Computed values

* rhombohedral RbTaO3 in R3m: r2SCAN meta-GGA atomic volume 13.2 Å^3/atom; vs observed: RbTaO3 (C2/m): volume 16.53 Å³/atom (diffraction)